First-principles data

When dhcp Pd [P63/mmc] (+1% biaxial strain in the (0001) plane) is calculated with MEAM (force field) (remark: without LO-TO splitting), the highest Γ-point phonon frequency is 197 cm-1.
We ran PET-OMat-S (machine-learned potential) on Sn4Pt [Ccce] ((001) biaxial strain, ε = +0.5%) and found that its atomic volume is 25.0 Å³/atom. As measured, unstrained Sn4Pt (Ccce) has a volume of 23.39 Å³/atom (diffraction).
We ran DFT-PBEsol on a sheet of zirconium diselenide and found that its ionization potential (IP) is 5.53 eV.
When RbK2Fe2F7 [I4/mmm] is calculated with DFT (r2SCAN), the net magnetization is 0.00 μ_B/atom.
When AlTlSb2 [P-4m2] (sheared by +4.5% between the [100] and [001] axes) is calculated with DFT-PBEsol, the energy difference ΔE with respect to the unstrained lattice is 5.437 meV per atom and the shear component of the stress tensor is 1.188 GPa.
When ordered CuIn0.5Al0.5O2 [P-6m2] (at 6 GPa) is calculated with DFT-PBEsol, the computed direct band gap is 1.049 eV.
When ordered Sn0.5Ge0.25Si0.25O2 [Cmm2] is calculated with hybrid DFT (HSE06), the computed energy gap is 3.29 eV.
When InAl3P2As2 [Pmm2] (+0.8% uniaxial strain along [100]) is calculated with DFT (r2SCAN), the computed energy gap is 1.54 eV.
We ran r2SCAN+rVV10 on CdCl2-type NiCl2 [R-3m] (+1% biaxial strain in the (0001) plane) (remark: without LO-TO splitting) and found that its highest Γ-point phonon frequency is 271 cm-1.
We ran DFT (LDA) on K2Ca2AsBi [P4mm] (lattice parameters set to K2Ca2AsSb values) and found that its modulus of rigidity (Hill average) is 11.03 GPa, its Young's modulus (Voigt–Reuss–Hill average) is 28.67 GPa, its single-crystal elastic constant C11 is 46.40 GPa, its single-crystal elastic constant C12 is 5.28 GPa and its single-crystal elastic constant C13 is 17.97 GPa.
We ran r2SCAN+rVV10 on PbMgO2I2 [Pmm2] and found that its DOS near E_F (about ±0.2 eV) is 0.444 states/eV per atom.
When willemite-II silicon nitride is calculated with DFT-PBEsol, the mass density is 3.462 g cm⁻³, the average nearest-neighbour interatomic distance is 1.748 Å, the length of lattice vector a is 6.457 Å and the mean distance between the silicon site and the 4 closest atoms is 1.748 Å. In the lab, Si3N4 (phase not stated) shows a density of 3.2 g/cm³.
When Ag2AuSb [P-6m2] is calculated with DFT-PBE, the atomic volume is 20.6 Å³/atom.
We ran GFN1-xTB (tight binding) on ordered Ge0.75Si0.25 [P-6m2] and found that its lowest ω_opt(Γ) (< 0 if imaginary) is 45.14 cm-1.
When MoHfN2 [P-6m2] is calculated with MACE-MPA-0 (machine-learned potential), the atomic volume is 11.0 Å³/atom.
We ran DFT (r2SCAN) on a sheet of thallium(I) iodide and found that its EA is 2.29 eV.
We ran AM05 on Mo7Ti [P2/m] and found that its formation enthalpy is -0.08 eV per atom.
We ran DFT (r2SCAN) on ordered Al0.25In0.75Sb [P-43m] and found that its lowest ω_opt(Γ) (< 0 if imaginary) is 41.40 cm-1.
When ordered CdSe0.5Te0.5 [P3m1] (+2.25% biaxial (0001) strain at constant perpendicular cell length) is calculated with bond-order (force field), the lowest ω_opt(Γ) (< 0 if imaginary) is 55.97 cm-1.
When ordered PbTi0.5Zr0.5O3 [P4/mmm] (lattice parameters set to Pb2HfZrO6 values) is calculated with hybrid DFT (HSE06), the computed direct band gap is 3.358 eV.
When TiTaCr2N4 [P2/m] (at 2.5 GPa) is calculated with MS2 (remark: doubtful), the computed energy gap is 0.00 eV.
We ran DFT-PBE on In2PdCuAg4 [Pmm2] and found that its Θ_D (elastic) is 195.2 K.
We ran DFT (LDA) on GeSi5 [P3m1] and found that its bulk elastic modulus is 93 GPa.
We ran PET-MAD-S 1.6 (machine-learned potential) on ordered Cs0.5Rb0.5I4 [Pc] and found that its modulus of rigidity (Hill average) is 3.59 GPa, its Young's modulus (Voigt–Reuss–Hill average) is 9.23 GPa, its ν (Hill average) is 0.284, its polycrystalline longitudinal sound velocity is 1.657 km/s, its S-wave velocity of the polycrystalline material is 0.910 km/s and its Θ_D (elastic) is 83.57 K.